Computed values

Task: estimate the LDA result for the (11-20) surface of InGaZnO4 (space group R3m) (6.6 Å film).
Answer: mean nearest-neighbour (NN) spacing 1.918 Å, separation of the film's two opposite outermost atomic planes 5.150 Å and smallest interatomic separation 1.837 Å

Task: estimate the r2SCAN+D3(BJ) result for the (10-10) surface of wurtzite AlP (space group P63mc) (10.0 Å film).
Answer: electron affinity (EA) 3.74 eV

Q: What does PBEsol give for the (1 1 0) surface plane of zinc(II) selenide (film thickness 8.0 Å)?
A: The electron affinity (EA) is 3.79 eV.
Experiment gives it an electron affinity of 4.12 eV ((110) face, photoemission ionisation energy minus band gap).

Task: estimate the SCAN result for Al2 Cu1 (space group #164) (+2% biaxial strain in the (0001) plane ({111} of the parent cubic lattice)) (remark: doubtful).
Answer: average DOS within approximately ±0.4 eV of the Fermi level 0.287 states/eV per atom